Calculated properties

We ran PET-OMat-S (machine-learned potential) on Co₃Ru₃TiTa [P4mm] (-1% biaxial strain in the (001) plane) and found that its strain energy is 1.919 meV per atom and its mean in-plane stress σ_∥ (positive = tensile) is -2.471 GPa. We ran PBE0@PBE on a sheet of ZrS2 (-1% biaxial strain in its plane) and found that its EA is 4.57 eV. We ran DFT-PBE on NiLi₂H₄ [I4/mmm] and found that its formation energy per atom is -0.27 eV/atom. We ran PBE+D3(BJ) on SnPtS4 [P3m1] (-0.8% biaxial strain in the (0001) plane) and found that its lowest Γ-point phonon frequency excluding acoustic modes (imaginary reported as negative) is 28.69 1/cm, its orientationally averaged electronic relative permittivity ε_r,∞ is 10.66 and its zero-frequency electronic refractive index (directional average) is 3.265. We ran PET-OMAD-S (machine-learned potential) on NbP [I41md] and found that its lowest Γ-point phonon frequency excluding acoustic modes (imaginary reported as negative) is 170.1 1/cm. We ran DFT-PBE on ZrO2 [Pca21] (remark: doubtful: it includes the strain energy of another functional's geometry) and found that its formation energy per atom is -3.43 eV/atom. Experiment gives ZrO2 (baddeleyite, P21/c) a formation enthalpy of -1100.6 kJ/mol (298 K). We ran DFT (r2SCAN) on SnHfS₄ [Cmmm] (-1.6% biaxial strain in the (001) plane) and found that its unit-cell edge length a is 8.361 Å, its unit-cell edge length b is 8.484 Å, its unit-cell parameter c is 3.789 Å, its crystal density is 5.257 g cm⁻³, its mean nearest-neighbour distance is 2.507 Å and its shortest S–neighbor distance in the first coordination shell is 2.503 Å. We ran DFT (LDA) on VInSe₄ [P2₁/c] (spins ferromagnetic) and found that its density of states within about 0.4 eV of the Fermi energy is 0.594 states/eV per atom, its spin polarization P close to the Fermi level is 13.11 % and its highest spin magnetic moment among all atomic sites is 1.197 μ_B. When cubic CaTiO3 [Pm-3m] is calculated with DFT-PBE, the bulk elastic modulus is 175 GPa. Measurements on CaTiO3 (Pnma) find a bulk modulus of 180.6 GPa (X-ray diffraction in a diamond-anvil cell). When In2SbCl [Pmn21] (+2% uniaxial strain along [010]) is calculated with HSE06@PBE, the calculated energy band gap is 0.50 eV. When ZrSiC₂ [R3m] is calculated with SevenNet-l3i5 (machine-learned potential) (remark: without LO-TO splitting), the highest-frequency Γ mode without LO–TO splitting is 735 1/cm. We ran AM05 on ordered Sn₀.₅Si₀.₅O₂ [P2] (on the lattice of TiSiO4) and found that its calculated min. direct gap is 2.734 eV. When hexagonal BN (+1.5% biaxial strain in the (0001) plane) is calculated with HSE06@PBE, the calculated min. direct gap is 4.687 eV. As measured, BN (hexagonal (layered), P63/mmc) has a smallest direct gap of 6.42 eV (film, 300 K, photocurrent excitation spectroscopy). We ran WC on AlGaBSb₃ [C222₁] and found that its electron effective mass is 0.07 m_0. When ordered TiNCl₀.₅Br₀.₅ [Pmm2] is calculated with PBE+D3(BJ) (remark: doubtful), the hole effective mass m_h* harmonically averaged over directions is 0.294 m_0. We ran DFT (r2SCAN) on ordered CuIn₀.₅Al₀.₅O₂ [C2/m] (-0.5% biaxial strain in the (001) plane) and found that its strain energy is 0.569 meV per atom and its mean in-plane stress σ_∥ (positive = tensile) is -1.553 GPa.